Simulation summary

Q: What does r2SCAN meta-GGA give for Hf3Mo3C2N4 (space group P3m1)?
A: The volume is 11.2 Å³ per atom.

Q: What does r2SCAN meta-GGA give for tin monophosphide (space group F$\bar{4}$3m, No. 216) (remark: doubtful: it includes the strain energy of another functional's geometry)?
A: The energy of formation is 0.26 eV per atom.

Q: What does DFT-LDA give for a 2D sheet of WSeTe (uniaxial strain of +1.5% parallel to the shortest primitive vector) (remark: doubtful)?
A: The ionization potential is 5.57 eV.

Q: What does DFT (PBEsol) give for CuSi$_4$ (space group Ccce, No. 68)?
A: The energy of formation is 0.18 eV per atom.

Q: What does SevenNet-l3i5 (machine-learned potential) give for half-Heusler TaFeSb (space group F$\bar{4}$3m, No. 216)?
A: The longitudinal speed of sound in a polycrystal is 4.776 km/s, the transverse speed of sound in a polycrystal is 2.284 km/s and the elastic Debye temperature is 293.9 K.

Task: estimate the DFT (PBE) result for cadmium(II) oxide (space group F$\bar{4}$3m, No. 216).
Answer: bulk modulus 92 GPa
Experiment gives CdO (Fm-3m) a bulk modulus of 147 GPa (powder, high-pressure X-ray diffraction).

Q: What does DFT (PBE) give for ordered WS$_{0.25}$Se$_{1.75}$ (space group P3m1, No. 156) (+2.4% (0001) biaxial strain, out-of-plane dimension fixed)?
A: The hole mass (harmonic mean over directions) is 0.839 m_e.

Task: estimate the HSE06@PBE result for Na$_2$SeO (space group P$\bar{6}$m2, No. 187) (pressurized to 5 GPa).
Answer: calculated smallest direct gap 1.254 eV

Q: What does PBE0 give for TiSiC$_2$ (space group P3m1, No. 156) ((0001) plane strained biaxially by +2%)?
A: The calculated band gap is 2.40 eV.

Task: estimate the MACE-MPA-0+D3(BJ) (machine-learned potential) result for Zn$_3$Te$_2$S (space group Cmc2$_1$, No. 36).
Answer: energy of formation -0.53 eV per atom

Task: estimate the DFT (PBEsol) result for CoNiCu$_2$ (space group P4mm, No. 99) ((001) plane strained biaxially by -3.6%).
Answer: density of states within about 0.2 eV of the Fermi level 0.731 states/eV per atom, mean Fermi velocity 3.538 10⁵ m/s, spin polarisation near the Fermi level -44.11 % and largest spin moment on one atom 1.522 μB

Task: estimate the r2SCAN meta-GGA result for Ru4Ge3Si (space group R3) (-0.75% biaxial strain in the (0001) plane).
Answer: lattice constant a 6.797 Å, lattice constant c 8.314 Å, density 9.737 g/cm³, mean distance to the nearest neighbour 2.427 Å, shortest distance from Ge to its first shell of neighbours 2.434 Å and longest distance from Ge to its first shell of neighbours 3.002 Å

Task: estimate the PET-OMat-S (machine-learned potential) result for AlB2-type yttrium diboride ((0001) plane strained biaxially by +1.6%).
Answer: lowest optical phonon at the zone centre (negative if imaginary) 340.5 cm⁻¹

Task: estimate the r²SCAN+rVV10 result for indium(I) chloride (space group I4/mmm, No. 139) (remark: doubtful: the cell is unstable against strain in DFT).
Answer: elastic constant C11 19.46 GPa, elastic constant C12 16.78 GPa, elastic constant C13 6.34 GPa, elastic constant C33 9.99 GPa and elastic constant C44 -7.86 GPa

Task: estimate the DFT-LDA result for L21 MnFe$_2$Al (remark: not the ground state; doubtful).
Answer: density of states within about 0.2 eV of the Fermi level 0.633 states/eV per atom and spin polarisation near the Fermi level 86.61 %

Q: What does PBE+D3 give for Mg$_5$ZnO$_6$ (space group C2/m, No. 12) ((001) plane strained biaxially by +2.4%)?
A: The calculated band gap is 3.42 eV.

Q: What does DFT-LDA give for Ga$_2$AlN$_3$ (space group Immm, No. 71) (-3% [100] uniaxial strain)?
A: The volume is 8.7 Å³ per atom.

Q: What does DFT (PBE) give for cubic calcium titanium oxide (remark: without LO-TO splitting)?
A: The top optical phonon is 559 cm⁻¹.

Q: What does WC give for rock-salt cesium bromide?
A: The volume is 46.8 Å³ per atom.

Task: estimate the PET-OMat-S (machine-learned potential) result for titanium monosilicide (space group Cmmm, No. 65) ((010) plane strained biaxially by +3%).
Answer: volume 14.7 Å³ per atom

Task: estimate the PBE+D3(BJ) result for PtSSe (space group P3m1) (P3m1 order with 12% unlike pairs).
Answer: density 8.568 g/cm³, mean distance to the nearest neighbour 2.449 Å, lattice constant a 3.639 Å and lattice constant c 20.69 Å

Task: estimate the DFT (PBEsol) result for GeSi2O6 (space group C2) (-1.2% uniaxial strain along [001]).
Answer: calculated band gap 4.70 eV

Q: What does LAK give for a sheet of SiP (on the lattice of GeP)?
A: The ionization potential is 6.11 eV.

Q: What does PET-OMat-S (machine-learned potential) give for ordered Mg$_{0.5}$Cd$_{0.5}$Sc$_2$Al (space group R$\bar{3}$m, No. 166)?
A: The volume is 20.9 Å³ per atom.

Q: What does PET-OMAD-S (machine-learned potential) give for TaNbV2O10 (space group Pm) (+2.4% biaxial strain in the (100) plane)?
A: The energy relative to the unstrained cell is 13.80 meV/atom and the mean in-plane stress, positive in tension is 6.169 GPa.

Q: What does r2SCAN meta-GGA give for sodium hexafluorogallate (space group Fm$\bar{3}$m, No. 225) (fixed Na$_3$InF$_6$ cell) (remark: doubtful)?
A: The hole mass (harmonic mean over directions) is 4.064 m_e.

Q: What does BLYP give for WC-type molybdenum mononitride?
A: The lowest optical phonon at the zone centre (negative if imaginary) is 429.8 cm⁻¹.

Q: What does DFT (PBEsol) give for Ni (space group Fm-3m) (remark: doubtful)?
A: The density is 9.382 g/cm³.
Experimentally, Ni (Fm-3m) has a density of 8.902 g/cm³ (cubic close-packed, 298 K).

Task: estimate the DFT (PBEsol) result for CuPt-ordered In$_{0.5}$Ga$_{0.5}$As (space group R3m, No. 160) ((0001) plane strained biaxially by -1.5%).
Answer: lowest optical phonon at the zone centre (negative if imaginary) 46.11 cm⁻¹

Task: estimate the r2SCAN meta-GGA result for AlGaAsP (space group Pmm2) (+2.4% biaxial strain in the (010) plane).
Answer: longest distance from As to its first shell of neighbours 2.483 Å and strain normal to the (010) plane -1.163 %

Q: What does DFT (PBE) give for TiGe (space group P6$_3$/mmc, No. 194)?
A: The density is 4.611 g/cm³, the mean distance to the nearest neighbour is 2.532 Å, the lattice constant a is 4.448 Å, the lattice constant c is 5.064 Å and the mean distance from the Ti site to its 4 nearest neighbours is 2.550 Å.
In the lab, TiGe (orthorhombic, Pmm2) shows a density of 5.86 g/cm³.

Task: estimate the RPBE result for Cr3Mn3Ir2 (space group P-6m2).
Answer: calculated band gap 0.00 eV